DFT results

Task: estimate the r2SCAN result for a cobalt substitutional on aluminum (Co<sub>Al</sub>) in delafossite AgAlO<sub>2</sub> [No. 166] (on 1 of 16 sublattice sites).
Answer: theoretical widest band gap in the vicinity of the Fermi level 1.659 eV and theoretical energy gap between occupied and unoccupied states 1.659 eV
Experimentally, undoped AgAlO2 (3-layer polytype, R-3m) has a band gap of 3.2 eV (powder, diffuse reflectance).

Task: estimate the r2SCAN+D3(BJ)-ATM result for a zinc substitutional on silver (Zn<sub>Ag</sub>) in Ag<sub>2</sub>Cu<sub>3</sub>Al<sub>8</sub> [No. 65] (on 1 of 4 sublattice sites).
Answer: D(E) averaged from about 0.4 eV below to about 0.4 eV above E<sub>F</sub> 0.244 states/eV per atom

Q: What does HSE12s+SOC give for the (010) face of double perovskite Sr<sub>2</sub>LuBiO<sub>6</sub> (11.9 Å thick layer)?
A: The theoretical minimum direct energy gap is 2.700 eV.

Q: What does HSE06 give for a hafnium substitutional on calcium (Hf<sub>Ca</sub>) in CaTi<sub>2</sub>O<sub>4</sub> [No. 63] (on 1 of 6 sublattice sites)?
A: The D(E) averaged from about 0.4 eV below to about 0.4 eV above E<sub>F</sub> is 0.130 states/eV per atom.

Q: What does PET-MAD-S 1.6+D3(BJ) (machine-learned potential) give for ordered Si<sub>0.25</sub>Ge<sub>0.75</sub>C [No. 8]?
A: The volume is 11.4 Å³/atom.

Q: What does SOGGA give for a neutral aluminum-on-gold antisite (Al<sub>Au</sub>) (12-fold site) in Au<sub>3</sub>Al<sub>2</sub> [No. 166] (Au-rich environment, 35 atoms per supercell) (remark: doubtful: it includes the strain energy of another functional's geometry)?
A: The formation enthalpy is 0.52 eV.

Task: estimate the PBEsol+D3 result for the (11-20) face of ordered In<sub>0.6</sub>Al<sub>0.4</sub>P<sub>0.2</sub>Sb<sub>0.8</sub> [No. 160] (6.6 Å thick layer).
Answer: electron affinity (EA) 4.48 eV

Task: estimate the r2SCAN result for As substituting for C in BaCF [C2/m] (1 in 8).
Answer: lattice parameter a 7.826 Å, b 4.386 Å, lattice parameter c 7.791 Å, mean distance between the dopant and the closest atom 1.744 Å and per-atom volume change ΔV/V<sub>0</sub> 3.098 %

Q: What does PET-OMAD-S (machine-learned potential) give for Y<sub>3</sub>Sb<sub>2</sub>Se [No. 164]?
A: The enthalpy of formation is -1.44 eV/atom.

Q: What does HSE06 give for the (11-20) surface of Zr4AlC2Sb [P-6m2] (6.7 Å film) (remark: doubtful: it includes the strain energy of another functional's geometry)?
A: The γ<sub>surf</sub> is 1.89 J/m2.

Q: What does HSE06 give for Rh substituting for Co in CoSn2 [I4/mcm] (1 in 8)?
A: The D(E) averaged from about 0.4 eV below to about 0.4 eV above E<sub>F</sub> is 0.315 states/eV per atom.

Task: estimate the PBEsol result for a silicon substitutional on gallium (Si<sub>Ga</sub>) in FeNiGa<sub>2</sub> [No. 123] (on 1 of 16 sublattice sites).
Answer: substitution energy -0.43 eV

Q: What does HSE06 give for Cu<sub>2</sub>ZrSSeTe [No. 12]?
A: The volume is 23.1 Å³/atom.

Task: estimate the PBEsol result for the (10-10) surface of RhGe4 [P3121] (14.3 Å film).
Answer: D(E) averaged from about 0.2 eV below to about 0.2 eV above E<sub>F</sub> 0.348 states/eV per atom

Q: What does HSE06 give for the (010) face of GaAlSSe<sub>2</sub> [No. 9] (17.2 Å thick layer)?
A: The IP is 6.58 eV.

Task: estimate the vdW-DF-cx result for ordered AlTe<sub>0.5</sub>S<sub>0.5</sub> [No. 123].
Answer: bulk modulus 63 GPa

Q: What does vdW-DF3-opt2 give for the (100) surface of Mg2AgAlS4 [I-42m] (14.2 Å film)?
A: The IP is 6.39 eV.

Q: What does HSE06 give for the (11-20) face of La<sub>4</sub>N<sub>2</sub>O [No. 166] (7.2 Å thick layer)?
A: The D(E) averaged from about 0.2 eV below to about 0.2 eV above E<sub>F</sub> is 0.610 states/eV per atom.

Q: What does r2SCAN give for the (100) face of MgPdGa [No. 107] (8.1 Å thick layer)?
A: The D(E) averaged from about 0.2 eV below to about 0.2 eV above E<sub>F</sub> is 0.327 states/eV per atom.

Q: What does r2SCAN give for a lead substitutional on lithium (Pb<sub>Li</sub>) (next to 1 As, 3 Li and 2 Sb) in ordered CsLi<sub>2</sub>As<sub>0.5</sub>Sb<sub>0.5</sub> [No. 25] (on 1 of 16 sublattice sites) (remark: doubtful)?
A: The total magnetization of the cell is 0.497 Bohr magnetons and the maximum local spin moment is 0.087 Bohr magnetons.

Task: estimate the AM05 result for a nickel substitutional on cobalt (Ni<sub>Co</sub>) in Ta<sub>9</sub>Co<sub>2</sub>S<sub>6</sub> [No. 189] (on 1 of 4 sublattice sites) (remark: doubtful: it includes the strain energy of another functional's geometry).
Answer: substitution energy 0.00 eV

Q: What does r2SCAN give for a neutral fluorine vacancy defect (Vac<sub>F</sub>) (site 5 of 6) in a sheet of MnAs<sub>2</sub>F<sub>12</sub> (45-site supercell) (remark: doubtful)?
A: The IP is 7.75 eV.

Task: estimate the HSE06 result for a phosphorus substitutional on silicon (P<sub>Si</sub>) (site 5 of 7) in ordered Ge<sub>0.0625</sub>Si<sub>0.9375</sub> [No. 146] (on 1 of 30 sublattice sites) (remark: doubtful: it includes the strain energy of another functional's geometry).
Answer: substitution energy 0.05 eV

Q: What does MGGAC give for the (10-10) face of Y<sub>2</sub>ZrZn<sub>3</sub> [No. 164] (16.8 Å thick layer)?
A: The D(E) averaged from about 0.2 eV below to about 0.2 eV above E<sub>F</sub> is 0.845 states/eV per atom.